Simulation summary

Within DFT (PBE), Co1 Ga3 Zr5 (P63/mcm, #193) is found to have a lattice parameter a of 8.396 Å and a unit-cell edge length c of 5.645 Å. Fe2 Ni1 Pt1 (Cmmm, #65) (-1% biaxial strain in the (010) plane) was studied in DFT (PBEsol), where its lattice parameter a equals 5.085 Å, its unit-cell edge length b equals 7.405 Å, its unit-cell edge length c equals 2.586 Å, its D_calc equals 12.46 g/cc, its mean NN distance equals 2.543 Å and its smallest first-neighbour distance of iron equals 2.543 Å. In the lab, Si3N4 (phase not stated) shows a density of 3.19 g/cm³ (fibre). Within DFT (PBE), willemite-II Si3N4 (I-43d) is found to have a lattice parameter a of 6.488 Å, a D_calc of 3.412 g/cc, a mean NN distance of 1.756 Å, a smallest first-neighbour distance of silicon of 1.756 Å and a maximum first-shell bond length around silicon of 1.756 Å. Within DFT (PBE), ordered NbAs0.25P0.75 (C2, #5) is found to have a lattice parameter a of 4.776 Å, a unit-cell edge length b of 11.50 Å, a unit-cell edge length c of 4.776 Å, a D_calc of 6.831 g/cc, a mean NN distance of 2.548 Å and a β (conventional cell) of 90.42 °. Within PBE+U, O16 Sr1 V6 (Amm2, #38) is found to have a lattice parameter a of 3.637 Å, a unit-cell edge length b of 10.12 Å and a unit-cell edge length c of 14.58 Å. Within DFT (PBE), Ni3 Pb1 S2 Sn1 (R-3m, #166) (+1% biaxial strain in the (0001) plane) is found to have a lattice parameter a of 5.583 Å, a unit-cell edge length c of 13.85 Å, a D_calc of 7.543 g/cc, a mean NN distance of 2.367 Å, a smallest first-neighbour distance of lead of 2.815 Å and a maximum first-shell bond length around lead of 2.815 Å. Within PBE+U, Nd3 Ni2 O8 Sr1 (Amm2, #38) is found to have a lattice parameter a of 5.397 Å, a unit-cell edge length b of 5.371 Å and a unit-cell edge length c of 12.56 Å. In experiments on TeBr2 (phase not stated) at ambient pressure, the density is 5.24 g/cm³. Within r2SCAN+D3(BJ), TeBr2 (P42/mnm) (at 4 GPa) is found to have a lattice parameter a of 7.455 Å, a unit-cell edge length c of 3.633 Å, a D_calc of 4.727 g/cc, a mean NN distance of 2.756 Å, a smallest first-neighbour distance of tellurium of 2.756 Å and a maximum first-shell bond length around tellurium of 2.756 Å. In experiments on HfTiO4 (Pbcn), the density is 7.21 g/cm³. Within DFT-LDA, HfTiO4 (I-4m2) is found to have a lattice parameter a of 3.854 Å, a unit-cell edge length c of 9.965 Å, a D_calc of 6.515 g/cc, a mean NN distance of 1.963 Å, a smallest first-neighbour distance of titanium of 1.952 Å and a maximum first-shell bond length around titanium of 1.961 Å. Within DFT (PBE), Al1 Ni2 Sb1 (P4mm, #99) is found to have a lattice parameter a of 3.425 Å, a unit-cell edge length c of 5.117 Å, a D_calc of 7.361 g/cc, a mean NN distance of 2.467 Å, a smallest first-neighbour distance of aluminum of 2.398 Å and a maximum first-shell bond length around aluminum of 2.994 Å. B2NP (R3m) (+1.6% biaxial strain in the (11-20) plane) was studied in DFT (PBEsol), where its lattice parameter a equals 2.923 Å, its unit-cell edge length c equals 14.64 Å, its D_calc equals 3.097 g/cc, its mean NN distance equals 1.692 Å, its smallest first-neighbour distance of phosphorus equals 1.856 Å and its maximum first-shell bond length around phosphorus equals 1.993 Å. Bi2 Fe1 O6 Sc1 (R3, #146) (+2% biaxial strain in the (0001) plane) was studied in DFT (PBE), where its lattice parameter a equals 5.830 Å, its unit-cell edge length c equals 14.26 Å, its D_calc equals 7.295 g/cc, its mean NN distance equals 2.076 Å, its smallest first-neighbour distance of iron equals 1.991 Å and its maximum first-shell bond length around iron equals 2.231 Å. Within rev-vdW-DF2, Cd1 Ge1 Sb2 Te5 (P3m1, #156) (-2.25% biaxial strain in the (0001) plane) is found to have a lattice parameter a of 4.223 Å, a unit-cell edge length c of 17.31 Å, a D_calc of 6.624 g/cc, a mean NN distance of 2.994 Å, a smallest first-neighbour distance of cadmium of 3.001 Å and a maximum first-shell bond length around cadmium of 3.025 Å. B2 O6 Sc1 Y1 (R-3, #148) was studied in DFT (PBE), where its lattice parameter a equals 4.893 Å, its unit-cell edge length c equals 16.07 Å, its D_calc equals 3.760 g/cc, its mean NN distance equals 1.553 Å, its smallest first-neighbour distance of scandium equals 2.134 Å and its maximum first-shell bond length around scandium equals 2.134 Å. As measured, NaBa3N (P63/mmc) has a = 8.441 Å. Within r2SCAN meta-GGA, hexagonal antiperovskite NaBa3N is found to have a lattice parameter a of 8.515 Å, a unit-cell edge length c of 6.930 Å, a D_calc of 3.427 g/cc, a mean NN distance of 3.031 Å, a smallest first-neighbour distance of sodium of 4.273 Å and a maximum first-shell bond length around sodium of 4.467 Å. Within DFT (PBEsol), ZrTiMo4N6 (P-3m1) is found to have a lattice parameter a of 2.861 Å, a unit-cell edge length c of 16.98 Å, a D_calc of 8.373 g/cc and a mean NN distance of 2.155 Å.